Formula & Space group & Case & experiment & Functional & Remark & Bulk modulus [GPa] \\
\hline
Fe2AgS4 & Fd-3m & - & - & SevenNet-0 (machine-learned potential) & not the ground state & 103 \\
Ba₂Mo₂NO₅ & P4/mmm & - & - & GGA-PBEsol & - & 198 \\
HgBiP & R3m & - & - & HSE & doubtful: it relaxed to a cell whose proportions differ from the given one's by over 8% & 15 \\
Cu₂HgIn₂Se₅ & Cm & - & - & r²SCAN & - & 58 \\
BaSiOSe2 & P212121 & on the lattice of SrSiOSe2 & - & r²SCAN & - & 48 \\
MnAl2PbO6 & R3 & - & - & r²SCAN & not the ground state & 180 \\
In3AlNP3 & P3m1 & - & - & GFN1-xTB (tight binding) & - & 68 \\
MnRuNi2Al4 & P4/mmm & - & - & GGA-PBEsol & - & 173 \\
dry ice (carbon dioxide) & - & - & bulk modulus 8 GPa (from measured speeds of sound) & rev-vdW-DF2 & - & 10 \\
HgTaNi2 & P4/mmm & - & - & SevenNet-l3i5 (machine-learned potential) & - & 132 \\
BeCdSi₂As₄ & I4̄ & - & - & r²SCAN & - & 75 \\
LiBa2RuO6 & Fm-3m & - & - & GGA-PBEsol & - & 97 \\
BeMgO₂ & I4̄2d & - & - & r²SCAN & - & 165 \\
SrPdCuAsSb & P4/nmm & - & - & MACE-MPA-0 (machine-learned potential) & - & 63 \\
MnZn & P4/mmm & - & - & GGA-PBEsol & - & 120 \\
GaAlAs₂ & C2/m & - & - & SG4 & - & 66 \\